DFT results

PET-OMAD-S (machine-learned potential) run on hexagonal Cu1 Li1 Sb1 in P6_3mc finished: lowest optical phonon at the zone centre (negative if imaginary) = 64.80 cm⁻¹
GGA-PBE run on tetragonal perovskite lead titanate finished: density = 7.161 g/cm³, mean distance to the nearest neighbour = 1.991 Å, lattice constant a = 3.844 Å, lattice constant c = 4.757 Å, mean distance from the Pb site to its 12 nearest neighbours = 2.927 Å [expt.: density = 7.9 g/cm³ (single crystal), a = 3.904, c = 4.157 Å (295 K, experimental ambient value quoted from Joseph et al.)]
LAK run on FePtNi2 in Pmmm finished: net magnetic moment = 1.3 μB per atom
r²SCAN+rVV10 run on tetragonal Ba1 O2 Sn1 in P4mm finished: mean electron effective mass = 0.34 electron masses
rigid-ion Morse (force field) run on orthorhombic O6 Si2 Zr1 in C222 finished: volume = 18 Å³ per atom
PET-OMat-S (machine-learned potential) run on monoclinic ordered RuGe0.5Si0.5 in P2_1, +0.75% axial strain in the [010] direction finished: energy relative to the unstrained cell = 0.295 meV/atom, uniaxial stress, positive in tension = 0.932 GPa
Stillinger-Weber (force field) run on Hg3Se2Te in P3m1 finished: lowest optical phonon at the zone centre (negative if imaginary) = 34.70 cm⁻¹
DFT-LDA run on tetragonal C1 In2 Mn6 N1 in P4/mmm finished: net magnetic moment = 0.7 μB per atom
DFT-LDA run on trigonal Hf1 N3 Ta1 Ti1 in P-3m1, +1.5% (0001) biaxial strain finished: volume = 10 Å³ per atom
PET-OMat-S (machine-learned potential) run on NaCl-type neodymium monoxide finished: volume = 16 Å³ per atom
SevenNet-0 (machine-learned potential) run on monoclinic Ag2 Co1 Sn1 in Pm (remark: doubtful: it relaxed to a cell whose proportions differ from the given one's by over 8%; without LO-TO splitting) finished: highest zone-center phonon frequency = 186 cm⁻¹
DFT-LDA run on stishovite (silica) in P4_2/mnm finished: calculated smallest direct gap = 5.681 eV [expt.: optical gap = 8.75 eV (single crystal, 290 K, optical absorption threshold)]
GGA-PBEsol run on cubic Co1 Si1 V1 in F-43m, +3% (001) biaxial strain (remark: doubtful) finished: mean electronic relative permittivity = 28.89, long-wavelength refractive index (mean over directions) = 5.375
r²SCAN+D3(BJ) run on trigonal Al1 As3 Ga1 In1 in P3m1 (remark: doubtful: it includes the strain energy of another functional's geometry) finished: formation energy = -0.4 eV per atom
mBJ run on hexagonal CO2 (carbon dioxide) in P6_222 finished: calculated smallest direct gap = 7.648 eV
revPBE run on hexagonal ordered Sn0.5Si0.5C in P6_3mc finished: hole mass (harmonic mean over directions) = 0.521 m_e
r2SCAN meta-GGA run on CoRhAl in Pmmm finished: net magnetic moment = 0.8 μB per atom
HSE06 hybrid DFT run on H2 Mn1 O2, 2D form finished: ionization potential = 3.2 eV
GGA-PBEsol run on MnP-type platinum monogermanide (remark: doubtful: it includes the strain energy of another functional's geometry) finished: formation energy = -0.5 eV per atom [expt.: formation enthalpy = -91 kJ/mol (by direct synthesis calorimetry)]
rSCAN run on trigonal Cu2 Pb1 S5 Sn1 in P3m1 (remark: doubtful: it includes the strain energy of another functional's geometry) finished: formation energy = -0.2 eV per atom
GGA-PBE run on WMoS4 in P-6m2 (remark: doubtful: it includes the strain energy of another functional's geometry) finished: formation energy = -0.8 eV per atom
GGA-PBEsol run on orthorhombic Al1 As1 In1 P1 in Pmm2, -4.5% biaxial strain in (001), no Poisson relaxation finished: energy relative to the unstrained cell = 52.62 meV/atom, mean in-plane stress, positive in tension = -8.591 GPa
PET-MAD-S 1.6 (machine-learned potential) run on orthorhombic ordered Zr0.5Ti0.5Ge in Amm2 finished: bulk modulus = 108 GPa
SCAN run on hexagonal C1 N1 Ru1 Ti1 in P6_3mc, 6 GPa finished: density of states within about 0.2 eV of the Fermi level = 0.411 states/eV per atom